DFT results

Calculations on ZrSSe (space group P3m1) with PBE+D3(BJ) yield a lattice constant a of 3.680 Å, a length of lattice vector c of 5.868 Å, a D$_{calc}$ of 4.879 g/cm^3, a mean NN distance of 2.595 Å and an average interlayer spacing of 5.868 Å. With hybrid DFT (HSE06), we obtain for a (100)-oriented surface of Y$_2$Sc$_2$InN$_5$ (space group C2/m, #12) (14.4 Å slab) a theoretical band gap of 0.2 eV. With DFT (PBE), we obtain for a thin (10$\bar{1}$0)-oriented layer of PtPb (approx. thickness 11 Å, Sb instead of the outermost Pb) a WF of 4.7 eV. Calculations on Sb$_2$Te$_3$ (space group Immm, #71) with DFT (r2SCAN) yield a density of states within about 0.4 eV of the Fermi energy of 0.558 states/eV per atom. Calculations on a (001)-oriented surface of moganite (SiO$_2$) (13.7 Å slab) with TPSS (remark: doubtful: it includes the strain energy of another functional's geometry) yield a γ$_{surf}$ of 2.2 J/m^2. In experiments on SiO2 (amorphous), the mean surface energy is 0.26 J/m² (siloxane (Si-O-Si) surface). With DFT (PBE), we obtain for Ti2TaNi2PdGe3 (space group Amm2) a density of states within about 0.4 eV of the Fermi energy of 0.674 states/eV per atom and an energy relative to the composition-weighted average of Ti$_2$TaPd$_3$Ge$_3$ and Ti$_2$TaNi$_3$Ge$_3$ in their Amm2 forms of 3.174 meV/atom. With PBE+D3(BJ), we obtain for a neutral vacancy on the phosphorus sublattice (V$_\text{P}$) in AlBNP (space group P$\bar{6}$m2, #187) (48 atoms/cell) a mean radial displacement of the defect's first coordination shell (positive outward) of -0.307 Å and a largest host-atom relaxation distance of 0.307 Å. Calculations on antimony-site tellurium (Te$_\text{Sb}$) (site 1 of 2) in In$_3$PSb$_2$ (space group P3m1, #156) (1 out of 8) with DFT (r2SCAN) yield a ΔE$_{sub}$ of 0.0 eV. With DFT (PBE), we obtain for a (110) film of WGeSi (about 9 Å thick, with Pt for the outermost Ge) a WF of 4.9 eV. With DFT (PBEsol), we obtain for a neutral vacancy on the fluorine sublattice (V$_\text{F}$) (6-fold site) in Suzuki phase Li$_6$MgF$_8$ (30 atoms/cell) a mean radial displacement of the defect's first coordination shell (positive outward) of 0.052 Å and a largest host-atom relaxation distance of 0.066 Å. Calculations on Nb4Co4SnPb3 (space group P-43m) with DFT (PBEsol) yield a speed of sound (shear waves, polycrystal) of 2.588 km s⁻¹ and a Debye temperature Θ$_D$ from the average sound velocity of 331.3 K. Calculations on a (100)-oriented surface of RbO (space group Immm, #71) (12.5 Å slab) with DFT (PBEsol) yield an electron affinity of 0.9 eV. With DFT (PBE), we obtain for CdZn$_2$TeSe$_2$ (space group P3m1, #156) a m$_h$* (harmonic average over directions) of 0.163 m_0 and an energy relative to the composition-weighted average of CdZn$_2$Se$_3$ and CdZn$_2$Te$_3$ in their P3m1 forms of 11.65 meV/atom. Calculations on gallium-site germanium (Ge$_\text{Ga}$) in A15 Mo$_3$Ga (space group Pm$\bar{3}$n, #223) (1 out of 8) with DFT (PBE) (remark: doubtful: it includes the strain energy of another functional's geometry) yield a ΔE$_{sub}$ of 0.0 eV. Calculations on a sheet of ZrTiN2Cl2 (space group P2/m) (1 layer) with PBE+D3(BJ) yield an electron affinity of 5.5 eV. Calculations on TiCu6Al (space group Pmm2) with DFT (r2SCAN) yield a density of states within about 0.4 eV of the Fermi energy of 0.429 states/eV per atom. With DFT (r2SCAN), we obtain for a neutral vacancy on the nitrogen sublattice (V$_\text{N}$) (next to 2 Si) in Sn$_3$Si$_3$N$_8$ (space group P$\bar{6}$, #174) (28 atoms/cell) (remark: doubtful: the cell's symmetry or starting geometry may have kept it from a lower structure) a theoretical largest energy gap near the Fermi level of 0.362 eV. Calculations on a (001)-oriented surface of FeCoP (space group Pnma, #62) (12.9 Å slab) with DFT (PBEsol) yield a WF of 4.6 eV. Calculations on BaSrTe2O6 (space group Pm) with hybrid DFT (HSE06) yield a theoretical band gap of 3.1 eV. Calculations on Zr substituting for Hf (site 4 of 5) in Hf5S6Se4 (space group P3m1) (1 in 15) with HSE06@PBE yield a theoretical largest energy gap near the Fermi level of 0.912 eV and a theoretical energy separation between the highest filled and lowest empty states of 0.912 eV. Experimentally, undoped HfS1.2Se0.8 (alloy, CdI2-type layered hexagonal, P-3m1) has a band gap of 1.66 eV (300 K, optical absorption). Calculations on a (11$\bar{2}$0)-oriented surface of PtHg$_2$GaPb$_2$ (space group R$\bar{3}$m, #166) (7.1 Å slab) with DFT (PBE) yield a γ$_{surf}$ of 0.4 J/m^2. Calculations on ZrHf$_2$SiO$_8$ (space group Pmmm, #47) with B3LYP yield a theoretical band gap of 3.9 eV. With DFT (PBE), we obtain for TaWMo (space group P3m1, #156) a formation enthalpy of -0.1 eV/atom. Calculations on a (110)-oriented surface of CoNiAl$_2$ (space group P4/mmm, #123) (8.2 Å slab) with WC (remark: doubtful: it includes the strain energy of another functional's geometry) yield a γ$_{surf}$ of 2.0 J/m^2.